formula	symmetry	system	lab value	functional	bulk modulus [GPa]
cobalt triphosphide skutterudite	-	-	bulk modulus 152 GPa (skutterudite)	LAK	128
O'3-sodium nickelate	-	-	bulk modulus 119.6 GPa (monoclinic Jahn-Teller distorted layered, 290 K, high-pressure neutron powder diffraction)	BLYP, Reuss's bound, as under hydrostatic pressure	89
NiO	Fm-3m	on the r2SCAN+U structure	bulk modulus 199 GPa (powder, high-pressure X-ray diffraction)	RPA	216
c-boron arsenide	-	-	bulk modulus 148 GPa (zinc blende)	GGA-PBEsol	140
cubic CABB	-	-	bulk modulus 27.3 GPa	revTPSS	22
bcc sodium	-	-	bulk modulus 6.815 GPa (bcc)	PBE+D3	9
inverse spinel magnesium ferrite	Imma, orthorhombic	-	MgFe2O4 (alloy, Fd-3m): bulk modulus 176.3 GPa (ultrasonics at 300 MPa)	r²SCAN	184
europium	Im-3m, cubic	-	Eu (bcc, Im-3m): bulk modulus 8.3 GPa (300 K)	HSE06+D3	14
ScAlO3 perovskite	Pnma	-	bulk modulus 218 GPa (isothermal equation of state from diffraction to 5.2 GPa)	AM05	216
scheelite-type barium tungstate	I4$_{1}$/a, tetragonal	-	bulk modulus 57 GPa	vdW-DF2	59
post-perovskite CaPtO$_{3}$	-	-	-	revPBE+D3	157
calcite-type ferrous carbonate	-	-	bulk modulus 123.7 GPa (siderite)	B3LYP	111
orthorhombic Y-123	-	-	bulk modulus 125 GPa (adiabatic; optimal oxygen content, O7-δ)	PBE+D3	121
hexagonal holmium manganite	P6$_{3}$cm, hexagonal	-	-	rev-vdW-DF2	164
BaFeSi4O10	P4/ncc	-	bulk modulus 62 GPa (gillespite I (tetragonal), single crystal, isothermal, static compression)	r2SCANh, Reuss's bound, as under hydrostatic pressure	85
β-HfB$_{2}$O$_{5}$	-	-	bulk modulus 223 GPa (single crystal, synchrotron single-crystal X-ray diffraction in a diamond anvil cell)	r²SCAN	242